When Al4PAsSb2 (space group Cm) is calculated with PBEsol, the lattice parameter along the a axis is 13.81 Å, the b-axis length is 4.148 Å, the c-axis length is 7.181 Å, the mass per unit volume is 3.749 g/cm3, the ⟨dNN⟩ is 2.473 Å and the β (conventional cell) is 100.0 deg.
When monoclinic Co4FeSbO8 (space group C2/m) is calculated with PBE+U, the lattice parameter along the a axis is 10.48 Å, the b-axis length is 6.012 Å, the c-axis length is 6.160 Å and the β (conventional cell) is 124.3 deg.
When Ba2BiTaO6 (space group R-3) (-2% biaxial strain in the (0001) plane) is calculated with PBE, the lattice parameter along the a axis is 6.025 Å, the c-axis length is 15.18 Å, the mass per unit volume is 7.939 g/cm3, the ⟨dNN⟩ is 2.179 Å, the min. O–1NN distance is 2.005 Å and the maximum first-shell bond length around oxygen is 2.005 Å.
When hexagonal Ti6GaPb (space group P-6m2) (under 8 GPa) is calculated with PBE, the lattice parameter along the a axis is 5.723 Å, the c-axis length is 4.649 Å, the mass per unit volume is 7.104 g/cm3, the ⟨dNN⟩ is 2.827 Å, the min. Ga–1NN distance is 2.842 Å and the maximum first-shell bond length around gallium is 2.862 Å.
We ran PBEsol on tetragonal Tl2MnGeTe4 (space group I-42m) (biaxially strained by -2.4% in the (001) plane) and found that its lattice parameter along the a axis is 8.087 Å, its c-axis length is 6.894 Å, its mass per unit volume is 7.709 g/cm3, its ⟨dNN⟩ is 2.836 Å, its min. Mn–1NN distance is 2.699 Å and its maximum first-shell bond length around manganese is 2.699 Å. In experiments on unstrained Tl2MnGeTe4 (I-42m), a = 8.399, c = 6.963 Å.
We ran PBE on an isolated sheet of Ca2FeO3Cl and found that its lattice parameter along the a axis is 3.808 Å, its ⟨dNN⟩ is 2.195 Å, its thickness d from the bottommost to the topmost atom is 11.91 Å, its min. Fe–1NN distance is 1.929 Å and its maximum first-shell bond length around iron is 1.929 Å.
We ran LDA on orthorhombic TiNbVN3 (space group Imm2) and found that its lattice parameter along the a axis is 2.954 Å, its b-axis length is 4.212 Å, its c-axis length is 8.956 Å, its mass per unit volume is 6.965 g/cm3, its ⟨dNN⟩ is 2.064 Å and its min. Ti–1NN distance is 2.030 Å.
When orthorhombic MgZn2O3 (space group Cmc21) (biaxially strained by -2% in the (010) plane) is calculated with PBE, the lattice parameter along the a axis is 3.233 Å, the b-axis length is 17.40 Å, the c-axis length is 5.153 Å, the mass per unit volume is 4.652 g/cm3, the ⟨dNN⟩ is 1.982 Å and the min. O–1NN distance is 1.966 Å.
When monoclinic GeSi2N4 (space group Pm) (+1.5% axial strain in the [100] direction) is calculated with PBEsol, the lattice parameter along the a axis is 7.874 Å, the b-axis length is 2.962 Å, the c-axis length is 7.754 Å, the mass per unit volume is 3.931 g/cm3, the ⟨dNN⟩ is 1.758 Å and the min. Ge–1NN distance is 1.798 Å.
When monoclinic ZrTi7N8 (space group C2/m) (biaxially strained by +0.5% in the (001) plane) is calculated with PBEsol, the lattice parameter along the a axis is 10.48 Å, the b-axis length is 6.059 Å, the c-axis length is 5.188 Å, the mass per unit volume is 5.762 g/cm3, the ⟨dNN⟩ is 2.094 Å and the min. Zr–1NN distance is 2.188 Å.
When ScVPSb (space group P63mc) (at 10 GPa) is calculated with PBE, the lattice parameter along the a axis is 3.528 Å, the c-axis length is 12.78 Å, the mass per unit volume is 5.995 g/cm3, the ⟨dNN⟩ is 2.461 Å, the min. P–1NN distance is 2.328 Å and the maximum first-shell bond length around phosphorus is 2.491 Å.
When monoclinic Cd2SeTe (space group Cm) is calculated with PBEsol, the lattice parameter along the a axis is 16.45 Å, the b-axis length is 4.461 Å, the c-axis length is 7.678 Å, the mass per unit volume is 5.750 g/cm3, the ⟨dNN⟩ is 2.688 Å and the β (conventional cell) is 117.8 deg.
We ran PBE+D3(BJ) on monoclinic AlB7N8 (space group Cm) (under 2 GPa) and found that its lattice parameter along the a axis is 13.22 Å, its b-axis length is 2.562 Å, its c-axis length is 8.919 Å, its mass per unit volume is 2.508 g/cm3, its ⟨dNN⟩ is 1.459 Å and its min. N–1NN distance is 1.382 Å.
When CaLa2FeO6 (space group R-3) (-0.5% uniaxial strain along [0001]) is calculated with PBEsol, the lattice parameter along the a axis is 5.773 Å, the c-axis length is 13.15 Å, the mass per unit volume is 6.163 g/cm3, the ⟨dNN⟩ is 2.025 Å, the min. Fe–1NN distance is 1.890 Å and the maximum first-shell bond length around iron is 1.890 Å.
We ran PBE on HfSnO4 (space group Cmmm) (+2% uniaxial strain along [100]) and found that its lattice parameter along the a axis is 6.984 Å, its b-axis length is 6.908 Å, its c-axis length is 3.201 Å, its mass per unit volume is 7.769 g/cm3, its ⟨dNN⟩ is 2.092 Å and its min. Sn–1NN distance is 2.092 Å.
When orthorhombic SnSiO4 (space group C2221) (biaxially strained by +1% in the (001) plane) is calculated with PBEsol, the lattice parameter along the a axis is 7.259 Å, the b-axis length is 7.284 Å, the c-axis length is 7.446 Å, the mass per unit volume is 3.556 g/cm3, the ⟨dNN⟩ is 1.693 Å and the min. O–1NN distance is 1.643 Å.
When trigonal CdHgSSe (space group P3m1) (+0.8% axial strain in the [0001] direction) is calculated with PBEsol, the lattice parameter along the a axis is 4.227 Å, the c-axis length is 6.967 Å, the mass per unit volume is 6.532 g/cm3, the ⟨dNN⟩ is 2.566 Å, the min. Cd–1NN distance is 2.537 Å and the maximum first-shell bond length around cadmium is 2.620 Å.
When orthorhombic Y6Co2In (space group Immm) is calculated with PBE, the lattice parameter along the a axis is 9.470 Å, the b-axis length is 9.652 Å and the c-axis length is 10.03 Å.
We ran r²SCAN on TiNbCo6 (space group P4/mmm) and found that its lattice parameter along the a axis is 3.574 Å, its c-axis length is 7.131 Å, its mass per unit volume is 9.011 g/cm3, its ⟨dNN⟩ is 2.512 Å, its min. Nb–1NN distance is 2.527 Å and its maximum first-shell bond length around niobium is 2.542 Å.
We ran PBEsol on rhombohedral Li2TaNbO6 (space group R-3) (under 2 GPa) and found that its lattice parameter along the a axis is 5.140 Å, its c-axis length is 13.68 Å, its mass per unit volume is 6.105 g/cm3, its ⟨dNN⟩ is 1.973 Å, its min. Ta–1NN distance is 1.979 Å and its maximum first-shell bond length around tantalum is 1.979 Å.
When rhombohedral Sb2SeTe2 (space group R3m) (-0.5% axial strain in the [1-100] direction) is calculated with PBE+D3(BJ), the lattice parameter along the a axis is 4.180 Å, the c-axis length is 29.16 Å, the mass per unit volume is 6.500 g/cm3, the ⟨dNN⟩ is 2.949 Å, the min. Te–1NN distance is 2.981 Å and the maximum first-shell bond length around tellurium is 3.170 Å.
We ran PBE on Pb2AlNbO6 (space group P4/mmm) and found that its lattice parameter along the a axis is 3.986 Å, its c-axis length is 7.899 Å, its mass per unit volume is 8.338 g/cm3 and its ⟨dNN⟩ is 2.108 Å.
We ran PBE+D3(BJ) on hexagonal MoReS2Te2 (space group P-6m2) (under 4.5 GPa) and found that its lattice parameter along the a axis is 3.322 Å, its c-axis length is 12.16 Å, its mass per unit volume is 8.596 g/cm3, its ⟨dNN⟩ is 2.536 Å, its min. S–1NN distance is 2.391 Å and its maximum first-shell bond length around sulfur is 2.391 Å.
When tetragonal HfWO5 (space group I4mm) (under 8 GPa) is calculated with r²SCAN, the lattice parameter along the a axis is 5.270 Å, the c-axis length is 9.100 Å, the mass per unit volume is 5.812 g/cm3, the ⟨dNN⟩ is 1.839 Å, the min. O–1NN distance is 1.785 Å and the maximum first-shell bond length around oxygen is 1.976 Å.
We ran PBE on hexagonal Li2Ni3NbO8 (space group P63mc) (biaxially strained by -1.5% in the (0001) plane) and found that its lattice parameter along the a axis is 5.733 Å, its c-axis length is 9.679 Å, its mass per unit volume is 4.953 g/cm3, its ⟨dNN⟩ is 1.884 Å, its min. Ni–1NN distance is 1.874 Å and its maximum first-shell bond length around nickel is 2.047 Å.
We ran PBE+D3(BJ) on trigonal NaSbCl2I2 (space group P3m1) (under 3 GPa) and found that its lattice parameter along the a axis is 4.625 Å, its c-axis length is 8.691 Å, its mass per unit volume is 4.841 g/cm3 and its ⟨dNN⟩ is 2.876 Å.
We ran PBE on orthorhombic MgZnO2 (space group Pmn21) and found that its lattice parameter along the a axis is 3.301 Å, its b-axis length is 5.674 Å, its c-axis length is 5.244 Å, its mass per unit volume is 4.115 g/cm3 and its ⟨dNN⟩ is 1.990 Å.
We ran PBEsol on hexagonal Zn2In2O5 (space group P63/mmc) and found that its lattice parameter along the a axis is 3.424 Å, its c-axis length is 22.75 Å, its mass per unit volume is 6.332 g/cm3 and its ⟨dNN⟩ is 2.011 Å. Experiment gives it a = 3.376, c = 23.15 Å ((1,2)-type).
When rhombohedral lithium hexafluoroarsenate (space group R-3) is calculated with PBE, the lattice parameter along the a axis is 5.167 Å, the c-axis length is 13.29 Å, the mass per unit volume is 3.176 g/cm3, the ⟨dNN⟩ is 1.810 Å, the min. F–1NN distance is 1.772 Å and the maximum first-shell bond length around fluorine is 1.772 Å. As measured, LiAsF6 (R-3) has a = 5.016, c = 13.028 Å (powder XRD).
When Ag2Bi (space group P6/mmm) is calculated with PBE, the lattice parameter along the a axis is 4.940 Å, the c-axis length is 3.230 Å, the mass per unit volume is 10.33 g/cm3 and the ⟨dNN⟩ is 2.978 Å.
When tetragonal LaMnSi (space group P4/nmm) (ferromagnetic) is calculated with PBEsol, the lattice parameter along the a axis is 3.978 Å, the c-axis length is 7.500 Å, the mass per unit volume is 6.209 g/cm3 and the ⟨dNN⟩ is 2.599 Å. In the lab, LaMnSi (P4/nmm) shows a = 4.181 Å.
We ran PBE on orthorhombic TaNbCN (space group Pmm2) (-1% axial strain in the [010] direction) and found that its lattice parameter along the a axis is 3.011 Å, its b-axis length is 5.689 Å, its c-axis length is 5.215 Å, its mass per unit volume is 11.15 g/cm3, its ⟨dNN⟩ is 2.227 Å and its min. N–1NN distance is 2.210 Å.